Relaxed structures from a DFT study of C on O's site in BaTiO3 (P4mm)

They can include metastable forms and reference structures, such as a clean host or a free molecule. Learned potentials proposed many of the starting structures, and made any amorphous part.

A periodic cell (Ba26CO77Ti26, charge +6), relaxed in r2SCAN with forces of up to 0.10 eV/Å left:
130
Lattice="11.9159 3.972 0 0 11.9159 -4.1134 3.972 0 12.3402" pbc="T T T"
Ti 6.124 9.926 -2.064
Ti 10.021 9.932 -2.121
O 3.71 10.134 -2.102
Ti 9.855 13.892 -2.082
O 12.057 14.067 -2.094
O 1.97 7.938 -2.019
O 7.963 9.922 -1.955
O 11.919 9.925 -1.972
O 9.976 11.944 -1.958
O 5.912 7.966 -1.948
O 6.009 11.909 -1.925
O 7.956 13.905 -1.932
Ti 1.95 9.727 -1.747
Ba 4.017 3.971 0.009
Ba 7.889 3.986 -0.03
Ba 4.015 7.925 0.043
Ba 7.949 7.931 0.002
Ba 11.878 7.929 0.03
Ba 7.968 11.907 0.027
Ba 11.473 3.983 0.083
O 5.949 5.93 0.148
O 1.99 5.97 0.122
O 9.88 6.005 0.146
O 5.939 9.925 0.112
O 9.948 9.894 0.136
O 1.963 9.965 0.065
Ba 4.034 11.915 0.069
Ba 11.856 11.892 0.063
O 9.961 13.907 0.112
O 6.022 2.036 0.204
O 3.843 1.843 2.038
Ti 6.024 2.022 2.047
O 12.148 5.78 2.009
Ti 5.885 5.968 1.991
Ti 9.795 5.982 2.021
Ti 1.938 6.066 1.958
Ti 5.957 9.906 1.971
Ti 9.909 9.935 1.978
Ti 9.912 13.934 1.968
O 2.003 3.981 2.083
O 3.985 5.953 2.119
O 7.949 5.957 2.141
O 1.986 7.947 2.096
O 5.954 7.934 2.103
O 3.961 9.928 2.101
O 7.947 9.91 2.105
O 11.933 9.928 2.116
Ti 1.965 10.008 2.13
O 5.964 11.931 2.112
O 9.931 11.899 2.113
O 11.933 13.903 2.114
O 13.908 15.874 2.101
O 5.926 3.946 2.173
O 9.893 3.979 2.167
O 9.977 7.914 2.152
Ti 2.01 2.209 2.353
Ba 7.94 3.99 4.136
Ba 3.94 7.925 4.079
Ba 7.947 7.933 4.088
Ba 11.874 7.999 4.147
Ba 3.962 11.932 4.086
Ba 7.974 11.919 4.058
Ba 11.88 11.921 4.093
O 1.999 1.975 4.176
O 5.939 2.002 4.228
Ba 4.004 4.026 4.167
Ba 11.847 4.009 4.181
O 9.952 5.983 4.225
O 5.958 9.894 4.156
O 9.922 9.935 4.236
O 13.904 9.938 4.235
O 9.928 13.922 4.209
O 13.898 13.918 4.154
O 5.961 5.992 4.257
Ti 5.932 9.749 5.953
Ti 9.908 13.93 6.027
Ti 13.853 13.916 6.046
Ti 5.96 1.959 6.079
Ti 5.94 5.904 6.091
Ti 9.903 6.012 6.082
Ti 9.897 9.946 6.06
Ti 13.868 9.986 6.063
O 5.981 11.939 6.064
O 3.968 2.002 6.224
O 7.951 1.997 6.208
O 5.968 4.01 6.227
O 9.945 3.979 6.216
O 3.99 5.991 6.237
O 7.973 5.995 6.235
O 11.952 5.979 6.226
Ti 13.892 6.035 6.239
O 13.916 7.937 6.215
O 9.943 7.969 6.227
O 4.006 9.95 6.195
O 11.941 9.948 6.22
O 7.939 9.952 6.22
O 9.97 11.944 6.206
O 13.912 11.955 6.203
O 11.945 13.921 6.19
O 5.969 7.971 6.31
C 5.972 11.935 7.353
O 5.959 10.797 7.951
Ba 3.951 4.035 8.184
Ba 7.998 4.019 8.162
Ba 11.884 4.01 8.217
Ba 3.935 7.965 8.214
Ba 7.995 7.983 8.237
Ba 11.919 7.99 8.21
Ba 11.962 11.922 8.202
O 5.969 2.053 8.266
O 13.909 5.977 8.274
Ba 8.4 11.919 8.335
O 5.97 5.96 8.392
O 9.924 6.009 8.358
O 9.989 9.898 8.42
O 13.924 9.97 8.379
O 13.841 13.87 8.391
Ti 5.956 2.183 10.053
Ti 6.004 5.948 10.213
Ti 9.938 5.98 10.194
Ti 13.884 5.998 10.174
O 4.01 2 10.305
O 7.932 2.006 10.317
O 9.928 3.987 10.327
O 13.877 3.991 10.287
O 11.925 5.989 10.315
O 13.923 7.931 10.321
O 5.963 3.982 10.41
O 7.928 5.962 10.359
O 5.973 1.154 12.073

A periodic cell (Ba12CO35Ti12, charge +6), relaxed in r2SCAN with forces of up to 0.17 eV/Å left:
60
Lattice="-3.972 -7.944 -4.1134 3.972 -7.944 4.1134 -7.944 3.972 4.1134" pbc="T T T"
Ti -5.926 -5.96 -2.249
O -2.022 -11.871 -1.985
O -3.961 -9.805 -2.034
O -4.026 -5.992 -2.019
O -2.014 -4.006 -1.949
O -2.026 -7.316 -0.606
Ba -4.503 -7.914 -0.052
O -2.014 -13.844 0.013
Ba -3.97 -11.839 0.023
O -2.036 -9.488 -0.005
Ba -7.928 -7.939 -0.014
Ba -7.901 -3.963 0.018
Ba -3.981 -3.989 0.017
O -6.019 -9.971 0.145
O -9.934 -5.919 0.05
O -6.036 -5.874 0.148
O -1.98 -1.993 0.058
C -2.022 -8.23 0.303
O -2.021 -7.926 1.563
Ti -9.922 -6.126 1.906
Ti -1.947 -1.945 1.865
Ti -9.896 -1.839 1.898
O -2.002 -11.89 2.035
Ti -5.889 -9.989 1.995
Ti -5.895 -5.961 1.981
O -3.922 -5.976 2.004
O -0.114 -5.984 1.969
O -1.971 -3.965 2.015
O -3.967 -1.951 2.046
O -2.077 0.032 1.984
O -4.01 -13.857 2.063
O -5.973 -11.899 2.11
O -8.006 -9.879 2.122
O -3.99 -9.877 2.079
O -0.074 -9.891 2.062
O -6.028 -7.853 2.139
O 2.034 -7.905 2.128
O -8.094 -5.802 2.136
O -5.884 -3.878 2.065
O -8.051 -2.025 2.12
Ti -5.822 -1.969 2.123
O -5.964 0.055 2.063
Ti -1.924 -10.072 2.273
Ti -1.945 -5.796 2.292
O -1.979 -9.875 4.093
Ba -7.906 -7.872 4.098
Ba -3.968 -7.927 4.107
Ba 0.027 -7.933 4.086
O -1.965 -5.956 4.099
Ba -7.462 -3.936 4.095
Ba -3.908 -3.944 4.134
O -5.878 -1.902 4.126
Ba -7.911 -0.024 4.08
O -5.98 -9.972 4.227
O -5.885 -5.978 4.258
Ti -5.848 -5.937 6.111
O -3.994 -5.963 6.218
Ti -1.898 -5.976 6.232
Ti -5.848 -2.019 6.167
Ba -3.969 -3.96 8.174

A periodic cell (Ba26CO77Ti26, charge +6), relaxed in r2SCAN with forces of up to 0.13 eV/Å left:
130
Lattice="11.9159 3.972 0 0 11.9159 -4.1134 3.972 0 12.3402" pbc="T T T"
Ti 2.016 9.749 -2.19
Ti 6.057 9.91 -2.179
Ti 10.001 9.922 -2.178
Ti 9.945 13.882 -2.211
O 6.053 11.941 -2.061
O 7.979 13.913 -2.062
O 5.952 7.985 -2.011
O 7.968 9.936 -2.028
O 11.933 9.946 -2.001
O 3.885 10.065 -1.966
O 9.987 11.965 -2.046
O 11.971 14.019 -1.996
O 2.001 7.972 -1.946
Ba 4.032 3.973 -0.046
Ba 7.94 3.985 -0.041
O 9.964 5.969 0.021
Ba 4.046 7.961 -0.001
Ba 7.966 7.968 -0.036
Ba 11.939 7.966 -0.037
O 1.979 10.362 0.044
Ba 4.511 11.941 -0.009
Ba 8.045 11.906 -0.031
Ba 11.912 11.917 -0.008
O 2.011 1.911 0.14
O 5.974 2.002 0.084
O 5.967 5.981 0.114
O 9.975 9.941 0.124
O 9.892 13.851 0.143
O 2.014 5.942 0.155
O 6.04 9.885 0.159
C 1.992 11.613 0.371
O 1.985 11.901 1.629
Ti 6.041 1.997 1.901
Ti 2.018 2.117 1.918
Ti 5.981 5.96 1.946
Ti 9.902 5.991 1.923
O 9.881 3.984 2.008
Ti 2.045 5.947 1.977
Ti 6.09 9.898 2.015
Ti 10.009 9.929 1.966
Ti 9.98 13.868 2.008
O 3.927 1.916 2.149
O 5.959 3.973 2.091
O 3.969 5.949 2.117
O 11.984 5.884 2.125
O 7.969 5.972 2.063
O 1.991 7.942 2.072
O 5.959 7.936 2.139
O 9.983 7.904 2.07
O 3.896 9.948 2.091
O 7.976 9.898 2.134
O 11.941 9.913 2.119
O 9.964 11.9 2.13
O 11.951 13.919 2.089
O 2.005 3.925 2.177
O 6.02 11.908 2.156
O 7.967 13.895 2.167
Ti 2.037 9.757 2.302
O 2.002 0.626 3.593
Ba 4.056 3.966 4.128
Ba 7.921 3.973 4.08
Ba 11.414 4.005 4.073
Ba 4.052 7.911 4.14
Ba 7.972 7.928 4.1
Ba 11.888 7.943 4.126
Ba 4.059 11.902 4.126
Ba 7.996 11.889 4.108
Ba 11.904 11.881 4.142
O 13.914 13.94 4.124
O 9.871 6.014 4.243
O 5.98 9.918 4.231
O 9.965 9.894 4.246
O 13.93 9.926 4.213
O 9.965 13.891 4.223
O 6.072 2.034 4.277
O 5.986 5.933 4.258
Ti 13.924 9.995 6.049
O 3.874 1.926 6.117
Ti 6.093 1.997 6.134
Ti 5.971 5.937 6.098
O 12.027 5.909 6.117
Ti 9.877 5.974 6.119
Ti 6.014 9.89 6.07
Ti 9.961 9.905 6.087
Ti 9.952 13.874 6.064
O 3.994 5.947 6.225
O 13.924 7.914 6.157
O 5.973 7.954 6.241
O 3.96 9.931 6.196
O 7.954 9.927 6.225
O 11.944 9.919 6.221
O 5.974 11.93 6.211
O 9.953 11.921 6.223
O 13.929 11.911 6.179
O 11.954 13.903 6.2
Ti 13.935 13.935 6.202
O 5.973 3.97 6.264
O 9.917 3.981 6.254
O 7.966 5.968 6.257
O 9.967 7.938 6.253
Ti 13.925 6.107 6.432
Ba 4.036 3.987 8.233
Ba 7.983 3.963 8.221
Ba 11.882 3.977 8.248
O 13.927 5.917 8.246
Ba 4.002 7.917 8.178
Ba 7.979 7.937 8.203
Ba 11.918 7.968 8.231
Ba 3.977 11.915 8.174
Ba 8.018 11.902 8.18
Ba 11.941 11.899 8.182
O 13.938 13.897 8.247
O 5.963 1.988 8.331
O 9.966 5.98 8.332
O 9.944 9.926 8.336
O 13.942 9.924 8.333
O 5.985 5.965 8.373
O 5.964 9.989 8.351
Ti 6.002 1.922 10.164
Ti 6.01 5.862 10.197
Ti 9.944 5.949 10.182
O 3.974 1.993 10.32
O 7.957 1.992 10.326
O 9.956 4.002 10.316
O 13.926 3.965 10.305
O 7.964 5.978 10.345
O 11.959 5.981 10.318
Ti 13.929 5.983 10.34
O 13.938 7.937 10.302
O 5.979 3.987 10.357

A periodic cell (Ba12CO35Ti12, charge +6), relaxed in r2SCAN with forces of up to 0.15 eV/Å left:
60
Lattice="-3.972 -7.944 -4.1134 3.972 -7.944 4.1134 -7.944 3.972 4.1134" pbc="T T T"
Ti -5.924 -6.089 -2.163
O -5.879 -7.962 -2.071
O -7.812 -6.002 -2.005
O -3.859 -6.034 -2.021
Ti -2.011 -5.678 -1.954
C -3.88 -9.792 -1.116
O -2.701 -9.719 -0.552
O -4.997 -9.855 -0.511
Ba -7.768 -7.984 -0.073
O -1.927 -5.925 -0.102
O -2.037 -1.964 -0.061
Ba -0.002 -11.897 0.033
O -9.8 -5.942 -0.035
Ba -7.846 -3.99 -0.024
Ba -4.031 -3.969 0.004
O -1.889 -13.912 0.092
Ba -0.034 -7.879 0.053
O -5.928 -1.948 0.055
Ba -3.87 -12.168 0.202
O -5.984 -5.908 0.216
Ba -3.978 -7.53 0.312
Ti -2.161 -2.025 1.741
O 0.112 -1.884 1.714
Ti -9.703 -6.249 1.752
Ti 1.871 -9.826 1.938
O -5.889 -11.91 2.039
O -0.018 -9.844 1.997
O -9.858 -7.98 2.043
O -1.926 -3.906 2.032
O -1.921 -11.769 2.06
O 1.974 -11.833 2.066
O -3.941 -9.878 2.139
O -5.979 -8.013 2.125
O -1.97 -7.861 2.075
O 0.027 -5.908 2.095
Ti -5.89 -5.782 2.095
O -5.969 -3.917 2.134
O -7.955 -2.025 2.054
O -3.933 -1.978 2.098
Ti -6.055 -1.912 2.134
O -5.942 -0.033 2.093
Ti -1.846 -5.91 2.213
O -8.029 -5.824 2.195
O -3.996 -5.832 2.198
Ti -5.859 -9.862 2.376
Ti -2.021 -9.904 2.352
Ba -0.006 -7.897 4.113
O -1.934 -5.931 4.123
Ba -3.902 -3.943 4.109
Ba -7.954 -0.01 4.066
O -5.937 -9.979 4.194
Ba -3.957 -7.836 4.165
O -5.967 -5.901 4.202
O -5.949 -1.972 4.15
Ti -5.845 -2.05 6.041
O -3.936 -1.998 6.12
O -3.879 -5.928 6.197
Ti -2.033 -5.897 6.167
O -5.941 -3.933 6.174
Ba -3.984 -3.917 8.108

A periodic cell (Ba12CO35Ti12, charge +6), relaxed in HSE06 with forces of up to 0.13 eV/Å left:
60
Lattice="-3.972 -7.944 -4.1134 3.972 -7.944 4.1134 -7.944 3.972 4.1134" pbc="T T T"
Ti -6.044 -5.943 -2.259
Ti -2.138 -10.105 -2.06
O -3.946 -9.881 -1.985
O -3.97 -6.018 -1.962
Ti -2.174 -5.772 -2.019
O -1.946 -3.996 -1.978
Ba -8.025 -3.988 -0.429
Ba -0.006 -11.947 0.037
O -1.957 -9.874 0.034
Ba -4.014 -7.943 0.014
Ba -4.057 -3.929 -0.041
Ba -0.002 -3.925 0.013
O -1.984 -13.916 0.085
O -6.013 -9.912 0.068
O -1.97 -6.013 0.057
O -1.987 -1.983 0.136
O -6.037 -2.022 0.231
O -6.052 -5.956 0.256
O -9.889 -5.852 0.304
Ba -0.05 -7.922 0.518
Ti -5.964 -9.964 1.823
Ti -1.982 -9.902 1.894
Ti -1.94 -5.818 1.943
Ti -2.002 -1.879 1.905
O -2.018 -11.988 2.036
O -4.065 -9.938 2.011
Ti -5.784 -6.135 2.004
Ti -5.805 -1.808 1.98
O -0.058 -9.998 2.126
O -2.059 -8.058 2.128
O -6.061 -7.951 2.134
O -9.854 -7.903 2.12
O 2.003 -7.947 2.123
O -4.016 -5.974 2.095
O -0.078 -5.907 2.139
O -2.032 -4.004 2.067
C -7.436 -3.938 2.148
O -4.009 -1.981 2.091
O -6.074 -0.018 2.118
O -2.01 -0.03 2.089
O -8.084 -5.036 2.155
O -6.154 -3.993 2.18
O -7.965 -2.774 2.165
Ba -3.979 -8.026 4.046
Ba -0.014 -7.932 4.043
Ba -3.984 -3.963 4.073
Ba -0.035 -3.991 4.05
Ba -3.982 0.06 4.051
O -6.007 -5.965 4.239
O -2.062 -5.984 4.17
O -5.986 -1.978 4.25
O -5.915 -10.075 4.471
Ti -2.049 -5.931 5.93
Ti -5.899 -5.929 6.043
O -0.056 -6.018 6.116
O -2.065 -3.998 6.103
Ti -5.844 -2.021 6.055
O -4.01 -5.976 6.197
O -4.006 -1.989 6.206
Ba -3.97 -3.964 8.157

A periodic cell (Ba12CO35Ti12, charge +5, net moment 1 μB), relaxed in HSE06:
60
Lattice="-3.972 -7.944 -4.1134 3.972 -7.944 4.1134 -7.944 3.972 4.1134" pbc="T T T"
C -2.883 -8.896 -2.373
Ti -6.277 -5.889 -2.086
O -3.905 -9.622 -1.968
O -2.699 -7.661 -2.009
O -8.071 -5.916 -1.952
O -2.024 -3.995 -1.979
O -5.963 -7.865 -1.944
Ba -7.925 -7.917 -0.008
Ba 0.016 -7.906 0.025
O -2.02 -5.916 0.025
Ba -7.954 -3.887 -0.048
Ba -3.971 -3.853 0.002
O -1.902 -9.996 0.124
O -5.957 -9.899 0.093
O -5.927 -5.935 0.098
O -5.955 -1.921 0.103
Ba -4.036 -7.903 0.205
O -1.973 -1.866 0.165
O -2.001 -13.867 0.252
O -10.141 -5.447 0.715
Ti -6.018 -9.858 1.894
Ti -5.852 -5.797 1.919
Ti -1.946 -5.772 1.872
Ti -5.918 -1.819 1.925
Ti -2.11 -1.779 1.938
O 1.933 -7.903 2.002
O -0.03 -5.937 2.023
O -1.925 -3.921 2.043
Ti -9.685 -1.82 2.02
O -3.909 -9.98 2.086
Ti -2.015 -9.856 2.067
O 0.053 -9.928 2.113
O -5.942 -8.019 2.115
O -1.971 -8.023 2.058
O -3.949 -5.913 2.076
O 1.946 -4.062 2.086
O -5.935 -3.958 2.072
O -7.927 -2.013 2.101
O -3.972 -1.901 2.079
O -5.988 0.028 2.108
O -1.892 -12.004 2.192
O -7.816 -5.976 2.168
Ti -9.536 -6.328 2.444
Ba -3.984 -7.879 3.994
Ba -0.037 -7.855 3.989
Ba -3.987 -3.904 4.003
O -2.015 -5.902 4.12
Ba -0.047 -3.928 4.099
Ba -7.928 0.158 4.112
Ba -7.831 -8.046 4.204
O -5.948 -5.949 4.234
O -5.98 -1.937 4.152
O -5.996 -9.918 4.352
Ti -2.123 -5.84 5.882
Ti -5.997 -2.003 5.924
Ti -6.023 -5.895 6.001
O -4.002 -1.955 6.136
O -3.971 -5.942 6.214
O -2.027 -3.996 6.189
Ba -4.157 -3.805 7.926

A periodic cell (Ba12CO35Ti12, charge +4), relaxed in HSE06 with forces of up to 0.16 eV/Å left:
60
Lattice="-3.972 -7.944 -4.1134 3.972 -7.944 4.1134 -7.944 3.972 4.1134" pbc="T T T"
Ti -6.214 -5.947 -2.114
O -3.703 -9.392 -1.963
C -2.797 -8.47 -1.984
O -2.059 -3.966 -1.997
O -5.991 -7.902 -1.919
O -3.12 -7.249 -1.944
Ba -7.934 -3.915 -0.089
Ba -0.025 -7.943 0.001
Ba -3.98 -3.868 0.005
O -1.934 -9.956 0.142
O -5.932 -9.921 0.134
O -9.852 -5.993 0.12
O -5.91 -5.922 0.121
O -1.995 -5.889 0.086
O -1.932 -13.915 0.224
O -5.953 -1.953 0.151
O -1.947 -1.905 0.197
Ba -4.109 -7.907 0.367
Ti -6.039 -9.896 1.947
Ti -2.004 -9.926 1.927
Ti -9.642 -6.195 1.882
Ti -1.931 -5.877 1.904
Ti -5.947 -1.861 1.927
O 1.945 -7.925 2.032
Ti -5.889 -5.789 1.952
Ti -2.142 -1.872 1.971
Ti -9.713 -1.758 1.975
O -4.009 -13.866 2.085
O -5.986 -11.93 2.123
O -3.906 -9.97 2.112
O 0.044 -9.907 2.115
O -1.978 -7.906 2.075
O -7.881 -5.952 2.104
O -3.966 -5.885 2.112
O -0.011 -5.941 2.071
O -5.964 -3.968 2.105
O 1.927 -4.028 2.127
O -1.883 -3.878 2.102
O -7.954 -2.024 2.119
O -3.967 -1.966 2.095
O -5.976 -0.023 2.096
O -1.873 -11.979 2.152
O -5.975 -8.017 2.151
Ba -3.943 -7.876 4.016
Ba -0.05 -7.884 4.015
Ba -3.96 -3.943 4.044
Ba -7.939 -7.965 4.081
Ba -0.019 -3.942 4.091
Ba -3.936 -0.02 4.061
Ba -7.95 0.096 4.099
O -5.974 -5.94 4.215
O -1.998 -5.918 4.235
O -5.983 -1.955 4.204
O -5.974 -9.925 4.323
Ti -6.041 -5.874 5.989
Ti -2.104 -5.88 6.024
Ti -6.001 -1.991 5.971
O -3.984 -5.966 6.199
O -3.994 -1.978 6.166
Ba -4.097 -3.92 7.952

A periodic cell (Ba12CO35Ti12, charge +3, net moment 1 μB), relaxed in HSE06 with forces of up to 0.21 eV/Å left:
60
Lattice="-3.972 -7.944 -4.1134 3.972 -7.944 4.1134 -7.944 3.972 4.1134" pbc="T T T"
Ti -6.217 -5.941 -2.122
O -1.995 -11.937 -1.988
O -4.001 -9.936 -1.958
C -2.254 -7.831 -1.964
O -3.195 -7.088 -1.989
O -7.985 -5.909 -2.001
O -2.034 -3.898 -1.988
O -5.937 -7.917 -1.941
O -1.969 -5.918 0.027
Ba -7.917 -3.94 -0.046
Ba -3.979 -3.898 0.015
O -1.982 -9.922 0.094
O -5.948 -5.946 0.098
O -5.915 -1.95 0.128
O -1.946 -13.93 0.208
O -5.994 -9.946 0.191
O -9.963 -5.866 0.238
O -1.985 -1.932 0.163
Ba -4.146 -8.05 0.252
Ti -2.017 -9.888 1.922
Ti -6.002 -5.944 1.93
Ti -2.017 -5.874 1.859
Ti -5.838 -1.966 1.921
Ti -1.929 -1.888 1.949
Ti -6.074 -10.012 1.989
Ti -9.921 -6.131 2.014
Ti -9.62 -1.678 1.96
O -1.862 -12.004 2.137
O -5.976 -11.885 2.145
O -3.892 -9.974 2.125
O -7.942 -9.918 2.135
O 0.04 -9.909 2.073
O -1.97 -7.964 2.056
O -5.994 -7.869 2.136
O 1.967 -7.929 2.057
O 0.018 -5.954 2.079
O -7.977 -5.905 2.118
O -3.95 -5.943 2.05
O -1.976 -4.006 2.071
O -5.964 -3.93 2.088
O -3.969 -1.962 2.115
O -7.862 -1.89 2.108
O -5.931 0.058 2.125
Ba -3.929 -7.882 3.972
Ba -0.034 -7.914 4.033
Ba -3.97 -3.962 4.006
Ba -7.971 -7.936 4.063
Ba -0.057 -3.971 4.08
Ba -7.923 -3.948 4.085
Ba -3.991 -0.012 4.099
Ba -7.919 0.088 4.124
O -5.968 -5.922 4.206
O -2.001 -5.939 4.239
O -5.919 -9.868 4.298
O -5.953 -1.962 4.253
Ti -2.109 -5.997 6.018
Ti -6.042 -5.88 5.987
Ti -6.031 -2.013 6.025
O -3.979 -5.956 6.187
Ba -4.093 -4.015 8.004

A periodic cell (Ba12CO35Ti12, charge +1, net moment 1 μB), relaxed in HSE06 with forces of up to 0.14 eV/Å left:
60
Lattice="-3.972 -7.944 -4.1134 3.972 -7.944 4.1134 -7.944 3.972 4.1134" pbc="T T T"
Ti -6.193 -5.976 -2.109
O -2.014 -11.948 -1.982
O -4.011 -9.948 -1.991
C -2.207 -7.76 -1.994
O -3.276 -6.892 -1.995
O -7.964 -5.909 -2.004
O -2.065 -3.92 -1.983
O -5.986 -7.922 -1.939
Ba -7.939 -3.955 -0.041
Ba -3.945 -3.946 -0.001
O -1.98 -9.964 0.149
Ba -4.046 -8.034 0.143
O -9.963 -5.96 0.126
O -5.933 -5.942 0.085
O -5.907 -1.975 0.115
O -1.935 -13.926 0.213
O -5.972 -9.934 0.18
O -1.936 -5.885 0.172
O -1.998 -1.956 0.169
Ti -9.669 -1.807 1.829
Ti -2.004 -9.92 1.946
Ti -9.961 -5.956 1.937
Ti -5.961 -5.956 1.922
Ti -1.978 -5.904 1.935
Ti -5.881 -1.991 1.911
Ti -6.034 -10 1.992
Ti -1.963 -1.948 1.963
O -1.85 -12.007 2.147
O -5.979 -11.889 2.142
O -3.907 -9.973 2.12
O -7.938 -9.92 2.126
O 0.017 -9.905 2.094
O -1.983 -7.952 2.099
O -5.989 -7.86 2.097
O 1.974 -7.949 2.094
O 0.009 -5.957 2.142
O -8.006 -5.877 2.082
O -3.991 -5.933 2.086
O -1.991 -3.967 2.137
O -5.959 -3.937 2.088
O -3.971 -1.976 2.13
O -7.83 -1.893 2.081
O -5.916 0.049 2.104
Ba -7.988 -7.91 4.028
Ba -3.934 -7.881 3.986
Ba -0.016 -7.933 4.048
O -5.877 -9.811 4.141
Ba -3.993 -3.957 4.052
Ba -0.031 -3.958 4.083
Ba -7.965 -3.926 4.054
Ba -7.945 0.044 4.1
Ba -3.996 -0.012 4.117
O -5.987 -5.932 4.21
O -2 -5.936 4.257
O -5.965 -1.966 4.267
Ti -6.047 -5.909 6.003
Ti -2.107 -6.004 6.053
Ti -6.009 -1.958 6.053
O -3.978 -5.976 6.192
Ba -4.047 -4.004 8.099

A periodic cell (Ba12CO35Ti12, net moment 2 μB), relaxed in HSE06 with forces of up to 0.11 eV/Å left:
60
Lattice="-3.972 -7.944 -4.1134 3.972 -7.944 4.1134 -7.944 3.972 4.1134" pbc="T T T"
Ti -6.028 -5.974 -2.168
O -1.939 -11.991 -1.973
O -3.919 -9.964 -2.014
O -5.911 -7.938 -1.987
C -1.947 -7.941 -1.997
O -7.878 -5.958 -1.997
O -3.918 -5.92 -2.013
O -1.938 -3.894 -1.97
Ba -7.949 -3.976 -0.064
Ba -4.014 -7.95 -0.014
Ba -4.006 -3.96 -0.026
O -1.978 -13.918 0.142
O -1.979 -9.951 0.137
O -5.94 -9.935 0.143
O -9.922 -5.992 0.113
O -5.942 -5.954 0.133
O -1.98 -5.932 0.138
O -5.946 -1.98 0.136
O -1.979 -1.971 0.143
Ti -2.057 -9.943 1.937
Ti -10.014 -6.072 1.922
Ti -6.037 -5.978 1.941
Ti -2.056 -5.965 1.935
Ti -6.044 -2.003 1.943
Ti -2.057 -1.998 1.945
Ti -10.017 -1.868 1.922
Ti -6.032 -9.959 1.955
O -5.917 -11.9 2.13
O -1.955 -11.907 2.119
O -7.889 -9.944 2.104
O -3.916 -9.924 2.113
O 0.048 -9.913 2.106
O -5.924 -7.928 2.107
O -1.963 -7.933 2.104
O 2.017 -7.942 2.119
O -7.891 -5.985 2.097
O 0.045 -5.971 2.105
O -3.922 -5.949 2.111
O -5.942 -3.955 2.11
O -1.956 -3.965 2.117
O -3.912 -1.981 2.114
O -7.888 -1.95 2.099
O -5.925 0.017 2.114
Ba -7.979 -7.94 4.061
Ba -3.983 -7.927 4.051
Ba -0.034 -7.944 4.08
Ba -7.951 -3.973 4.095
Ba -3.986 -3.975 4.064
Ba -0.032 -3.99 4.085
Ba -7.977 -0.005 4.069
Ba -3.979 -0.023 4.06
O -5.951 -9.889 4.227
O -5.953 -5.941 4.243
O -5.952 -1.997 4.242
O -1.972 -5.954 4.259
Ti -2.065 -5.984 6.071
Ti -6.037 -5.936 6.052
Ti -6.035 -2.009 6.05
O -3.913 -5.939 6.22
Ba -4.006 -3.972 8.177

A periodic cell (Ba12CO35Ti12, charge -1, net moment 1 μB), relaxed in HSE06:
60
Lattice="-3.972 -7.944 -4.1134 3.972 -7.944 4.1134 -7.944 3.972 4.1134" pbc="T T T"
Ti -5.967 -5.968 -2.166
O -3.96 -9.944 -2.013
O -5.941 -7.944 -1.973
C -1.981 -7.945 -2.021
O -7.921 -5.969 -2.005
O -3.96 -5.949 -2.012
O -1.977 -3.868 -1.974
Ba -7.961 -3.975 -0.068
Ba -3.975 -7.947 -0.008
Ba -0.012 -7.942 -0.013
Ba -3.971 -3.966 -0.038
O -5.944 -9.927 0.15
O -5.945 -5.949 0.137
O -5.951 -1.992 0.137
O -1.981 -13.92 0.152
O -1.984 -9.986 0.163
O -1.99 -5.894 0.173
O -1.987 -1.971 0.162
Ti -2 -9.946 1.946
Ti -9.952 -5.954 1.911
Ti -5.983 -5.956 1.94
Ti -9.948 -1.994 1.911
Ti -5.981 -1.994 1.94
Ti -5.978 -9.93 1.97
Ti -2.004 -5.95 1.956
Ti -1.998 -1.985 1.958
O -5.936 -11.914 2.118
O -1.97 -11.929 2.131
O -7.92 -9.946 2.092
O -3.952 -9.93 2.113
O -0.003 -9.912 2.116
O -5.951 -7.922 2.097
O -1.992 -7.939 2.109
O 1.989 -7.941 2.125
O -7.93 -5.967 2.089
O -0.002 -5.971 2.117
O -3.964 -5.944 2.124
O 1.997 -4.072 2.139
O -5.958 -3.966 2.114
O -1.978 -3.955 2.147
O -7.933 -1.974 2.092
O -3.961 -1.986 2.118
O -5.952 -0.013 2.093
Ba -7.953 -7.949 4.063
Ba -3.978 -7.936 4.069
Ba -0.007 -7.942 4.077
Ba -3.973 -3.969 4.082
Ba -0.007 -3.979 4.083
Ba -7.956 0.005 4.066
Ba -3.978 -0.009 4.073
O -5.956 -9.846 4.163
O -5.968 -5.943 4.232
O -5.966 -1.995 4.233
O -5.956 1.905 4.161
O -1.976 -5.957 4.263
Ti -5.98 -5.961 6.044
Ti -5.983 -1.984 6.046
Ti -2.005 -5.973 6.085
O -3.952 -5.942 6.207
Ba -3.972 -3.972 8.158

A periodic cell (Ba12CO35Ti12, charge -2), relaxed in HSE06 with forces of up to 0.15 eV/Å left:
60
Lattice="-3.972 -7.944 -4.1134 3.972 -7.944 4.1134 -7.944 3.972 4.1134" pbc="T T T"
Ti -5.948 -5.957 -2.165
O -5.955 -7.941 -1.979
C -1.98 -7.946 -2.023
O -7.931 -5.956 -2
O -4.017 -5.906 -2.006
O -1.978 -3.842 -1.968
Ba -7.956 -3.972 -0.054
Ba -3.99 -7.948 -0.034
Ba -3.972 -3.962 -0.041
O -1.991 -13.916 0.147
O -1.986 -9.969 0.139
O -5.949 -5.955 0.134
O -1.992 -5.913 0.147
O -5.943 -1.982 0.129
O -5.953 -9.93 0.151
O -1.998 -1.972 0.155
Ti -1.998 -9.941 1.933
Ti -5.99 -5.966 1.946
Ti -2.008 -5.957 1.945
Ti -9.946 -5.86 1.938
Ti -9.939 -2.092 1.941
Ti -5.98 -1.985 1.944
Ti -5.97 -9.93 1.983
Ti -1.984 -1.99 1.959
O -5.933 -11.913 2.108
O -1.987 -11.905 2.116
O -7.923 -9.951 2.097
O -3.952 -9.929 2.105
O -0.012 -9.907 2.103
O -5.935 -7.944 2.108
O -1.997 -7.942 2.107
O 1.985 -7.94 2.131
O -7.885 -6.015 2.102
O -3.959 -5.959 2.12
O -0.016 -5.976 2.106
O 1.992 -4.096 2.145
O -5.952 -3.972 2.107
O -2.006 -3.978 2.134
O -3.965 -1.986 2.128
O -0.051 -2.041 2.11
O -7.882 -1.93 2.104
O -5.928 0.004 2.099
Ba -7.939 -7.965 4.07
Ba -3.985 -7.947 4.09
Ba -0.004 -7.938 4.078
Ba -7.94 -3.969 4.078
Ba -3.971 -3.972 4.085
Ba -0.008 -3.983 4.069
Ba -7.941 0.02 4.073
Ba -3.988 0.002 4.085
O -5.955 -9.883 4.159
O -5.957 -5.943 4.227
O -5.959 -1.995 4.229
O -5.959 1.941 4.159
O -1.975 -5.958 4.259
Ti -5.972 -5.971 6.05
Ti -1.99 -5.965 6.095
Ti -5.975 -1.975 6.05
O -3.95 -5.938 6.209
Ba -3.975 -3.973 8.164
